First-principles data

When cubic Ti$_2$FeRh (space group Fm$\bar{3}$m, No. 225) is calculated with DFT-LDA, the magnetization M is 0.0 μB/atom.
When monoclinic Cs$_2$AuCuTeSe (space group C2/m, No. 12) (superlattice period 2 + 2) is calculated with PET-OMat-S+D3(BJ) (machine-learned potential), the bulk modulus is 15 GPa.
When orthorhombic Hf$_2$Zr$_2$FeCoNi$_2$ (space group Amm2, No. 38) (superlattice period 1 + 1) is calculated with r2SCAN+rVV10, the density of states within about 0.4 eV of the Fermi energy is 0.791 states/eV per atom.
When orthorhombic BaMgPb (space group Pnma, No. 62) is calculated with HSE, the computed band gap E$_g$ is 0.0 eV.
When orthorhombic CrWMn$_2$O$_8$ (space group Amm2, No. 38) (superlattice period 1 + 1) is calculated with GGA-PBEsol, the magnetization M is 0.8 μB/atom.
When tetragonal SrMg$_2$InO (space group P4/mmm, No. 123) is calculated with RPA@r2SCAN, the formation energy from the elements is -1.1 eV/atom.
We ran EAM (force field) on TaCoNiAl (space group F-43m) (1 + 1 superlattice) and found that its bulk modulus is 132 GPa.
We ran PET-OMat-S (machine-learned potential) on tetragonal PtCu$_3$ (space group I4/mmm, No. 139) and found that its mean atomic volume is 13 Å³/atom.
When trigonal MgCo$_2$Zn$_3$SnSi (space group P3m1, No. 156) (superlattice period 2 + 2) is calculated with TM, the density of states within about 0.4 eV of the Fermi energy is 0.400 states/eV per atom.
We ran PET-OMat-S (machine-learned potential) on LaNi2In (space group Pmma) and found that its formation energy from the elements is -0.4 eV/atom.
We ran rev-vdW-DF2 on tetragonal GeSe$_2$ (germanium(IV) selenide) (space group P4$_2$/nmc, No. 137) and found that its mean atomic volume is 26 Å³/atom.
We ran HSEsol on trigonal SrCaAg$_2$As$_2$ (space group P$\bar{3}$m1, No. 164) and found that its mean atomic volume is 23 Å³/atom.
When LaYIr2Zn (space group Pmmn) (2 + 2 superlattice) is calculated with SevenNet-0 (machine-learned potential), the bulk modulus is 106 GPa.
We ran HSE06+D3(BJ) on an atomically thin sheet of InGaSe$_2$ (two monolayers in the same orientation, selenium above gallium) and found that its computed band gap E$_g$ is 1.9 eV.
When an atomically thin sheet of NbS$_2$H is calculated with TASK, the EA is 4.1 eV.
We ran r²SCAN on orthorhombic Hf$_2$Ti$_2$PdCu (space group Cmm2, No. 35) (superlattice period 2 + 2) and found that its avg. distance from Ti to its 12 NNs is 2.889 Å.
When trigonal Pt$_2$Al$_3$ (space group P$\bar{3}$m1, No. 164) is calculated with r²SCAN, the formation energy from the elements is -1.1 eV/atom. In experiments on it, the formation enthalpy is -475 kJ/mol (quoted from the de Boer and Pretorius compilations).
We ran HSE on Na2Cu2BrClI2 (space group P3m1) (2 + 2 superlattice) and found that its mass density is 3.662 g/cc, its average nearest-neighbor distance is 2.570 Å, its lattice constant a is 4.426 Å, its lattice constant c is 28.99 Å, its avg. distance from Br to its 4 NNs is 2.700 Å and its avg. distance from Cl to its 4 NNs is 2.586 Å.
When rhombohedral Hg$_2$Cd$_2$S$_2$TeSe (space group R3m, No. 160) (superlattice period 1 + 1) is calculated with MACE-MPA-0 (machine-learned potential), the mean atomic volume is 30 Å³/atom.
When orthorhombic TaSi$_2$ (tantalum disilicide) (space group Pnma, No. 62) is calculated with r²SCAN, the mean atomic volume is 15 Å³/atom. Experiment gives TaSi2 (P6422) a volume of 14.47 Å³/atom (diffraction).
We ran AM05 on tetragonal CeCoGeH (space group P4/nmm, No. 129) and found that its computed band gap E$_g$ is 0.0 eV.
When tetragonal MnNiSe$_2$ (space group P$\bar{4}$m2, No. 115) is calculated with DFT-LDA, the density of states within about 0.4 eV of the Fermi energy is 0.673 states/eV per atom.
When monoclinic HfZrGe$_2$ (space group P2$_1$/m, No. 11) (superlattice period 4 + 4) is calculated with optB88-vdW, the computed band gap E$_g$ is 0.0 eV.
When NbSeS (space group P-3m1) (4 + 4 superlattice) is calculated with r2SCAN+D3(BJ), the mean atomic volume is 21 Å³/atom.